Computed values

optB88-vdW run on Na2FeBr4 in Cmmm finished: computed electronic band gap = 0.00 eV
r²SCAN run on Al3N2P in P31m, on the lattice of Ga3N2P finished: average nearest-neighbor distance ⟨d_NN⟩ = 2.005 Å, first-shell ⟨d⟩ at the Al site = 2.039 Å
sX-LDA run on ZrTiPt2Si2 in P-4m2, -4.5% biaxial strain parallel to (001) finished: computed electronic band gap = 1.02 eV
r²SCAN run on FrKTiCl6 in F-43m finished: ρ = 3.258 g/cm3, average nearest-neighbor distance ⟨d_NN⟩ = 2.635 Å, cell parameter a = 10.21 Å, average nearest-neighbor distance at the 12-coordinate K site = 3.617 Å
GGA-PBEsol run on La2Ir2Ag in Immm, on the lattice of La2Ir2Cu finished: dimensionless electron–phonon coupling λ_el-ph = 0.672, mean free path l_e of conduction electrons at 300 K = 3.460 nm
GGA-PBEsol run on HfCu2Al in P63/mmc finished: formation energy from the elements = -0.35 eV per atom
r²SCAN run on ScTi2PdN in I4/mcm finished: average volume per atom = 14.5 Å3/atom
r²SCAN run on BaAs2P in C2/m (remark: without LO-TO splitting) finished: maximum zone-center phonon frequency (no LO-TO splitting) = 422 cm^-1
HSE06+D3 run on 2H-WSe2 in P63/mmc, +4.5% shear strain between [1-100] and [11-20] finished: computed minimum direct energy gap = 2.029 eV, elastic strain energy = 11.04 meV per atom, shear stress = 3.874 GPa; vs experiment: WSe2 (P63/mmc): smallest direct gap 1.69 eV (as the energy of the A exciton, extrapolated to 0 K, by reflectance contrast spectroscopy, on a flake 20 nm thick)
r²SCAN run on LiZrPtIn in F-43m finished: formation energy from the elements = -0.89 eV per atom
GGA-PBEsol run on W2IrRh in P4/mmm (remark: without LO-TO splitting) finished: maximum zone-center phonon frequency (no LO-TO splitting) = 193 cm^-1
CHGNet 0.3.0 (machine-learned potential) run on D1a WNi4 finished: wavenumber of the lowest-lying optical phonon at the Brillouin zone centre (negative if imaginary) = 112.4 cm^-1
r²SCAN run on aluminium vanadate (AlVO4) in C2/m finished: average volume per atom = 10.6 Å3/atom
optPBE-vdW run on VCu in P21/m finished: mean density of states in a window of roughly ±0.2 eV centred on E_F = 0.978 states/eV per atom
vdW-DF3-opt2 run on IrRhPt10 in I4/mmm finished: mean density of states in a window of roughly ±0.4 eV centred on E_F = 1.496 states/eV per atom, enthalpy of mixing ΔH_mix from the P4/mmm end members RhPt5 and IrPt5 = -2.466 meV per atom
mTASK run on Ca2ZrSnN4 in P2/m, at 4 GPa finished: computed electronic band gap = 2.18 eV
SG4 run on Cs3KGaI5 in P1 (remark: doubtful) finished: conduction-band effective mass = 0.75 m_0
HSE run on MgMoN2 in P63/mmc, +3% biaxial strain in the (10-10) plane finished: average volume per atom = 10.0 Å3/atom; vs experiment: unstrained MgMoN2 (P63/mmc): volume 9.68 Å³/atom (298 K, diffraction)
PET-OMat-S+D3(BJ) (machine-learned potential) run on Sn2PtS4Se2 in C2/m, -0.5% biaxial strain parallel to (100) finished: wavenumber of the lowest-lying optical phonon at the Brillouin zone centre (negative if imaginary) = 55.43 cm^-1
r²SCAN run on In2NAs in P3m1, -1.5% biaxial strain parallel to (10-10) finished: unit cell dimension c = 6.464 Å, ρ = 6.246 g/cm3, average nearest-neighbor distance ⟨d_NN⟩ = 2.282 Å, shortest In–neighbor distance in the first coordination shell = 2.156 Å, longest In–neighbour distance in the first coordination sphere = 2.333 Å, ε_zz (z normal to the (10-10) plane) = 1.580 %
r2SCAN+rVV10 run on FeMn2CoAl2 in I4/mmm finished: average volume per atom = 12.8 Å3/atom
GGA-PBEsol run on hafnium orthosilicate (HfSiO4) in P4/nbm (remark: doubtful: two programs disagree under PBEsol) finished: directionally averaged lattice thermal conductivity κ_L at 300 K = 13.97 W/mK, κ_L (⊥ c, 300 K) = 11.95 W/mK, lattice thermal conductivity parallel to c (300 K) = 17.99 W/mK, average lattice thermal conductivity of the isotopically pure crystal at 300 K = 14.09 W/mK; vs experiment: HfSiO4 (I41/amd): thermal conductivity 11 W/(m K) (polycrystal, 295 K), thermal conductivity 13.3 W/(m K) (polycrystal, 97.6% dense, 303 K, laser flash and hot disk)
r2SCANh run on Zr2SiGeO8 in I-4m2, biaxially strained by +2% in the (110) plane, cell otherwise fixed finished: computed minimum direct energy gap = 6.134 eV
GGA-PBEsol run on SrY2Te4 in P2/m finished: average volume per atom = 35.4 Å3/atom